Calculated properties

Ca₂Ag₄Sn₃GeCl₁₆ in No. 1 / r2SCAN+rVV10 / volume: 26.6 Å³/atom
ThBi intermetallic in No. 129 / optB86b-vdW / volume: 33.3 Å³/atom
strontium calcium tin telluride SrCa₂SnTe₄ in No. 123 / r2SCAN+rVV10 / volume: 33.4 Å³/atom
Zr30BeIn4CBi18 in P31m / r2SCAN / volume: 22.6 Å³/atom
lanthanum ruthenium rhodium germanide La₂RuRhGe₂ in No. 115 / r2SCAN / volume: 22.1 Å³/atom
zirconium antimonide ZrSb in No. 63 / r2SCAN / volume: 24.1 Å³/atom
orthorhombic ZnSiN₂ in No. 33 / r2SCAN+rVV10 / volume: 10.2 Å³/atom
Li₆Ti₁₂Cu₂B₃₂Br in No. 166 / r2SCAN / volume: 10.1 Å³/atom
nickel aluminum oxide NiAl₂O in No. 115 / r2SCAN / volume: 12.3 Å³/atom
barium nickel platinum silicide Ba₈NiPt₇Si₈ in No. 146 / r2SCAN / volume: 24.5 Å³/atom
Nb₂ReRuAu₂ intermetallic in No. 99 / r2SCAN / volume: 16.6 Å³/atom
Ta₈Nb₃Ge₃C₆As₃ in No. 12 / r2SCAN / volume: 14.2 Å³/atom
lanthanum cerium oxide LaCeO₂ in No. 166 / r2SCAN / volume: 16.4 Å³/atom
ScTi2VO6 in R3 / r2SCAN / volume: 10.7 Å³/atom
Co3(BO3)2 in Pnnm / r2SCAN / volume: 9.4 Å³/atom; vs experiment: volume 9.49 Å³/atom (diffraction)
GeSi16Se15S16 in P1 / vdW-DF3-opt2 / volume: 24.4 Å³/atom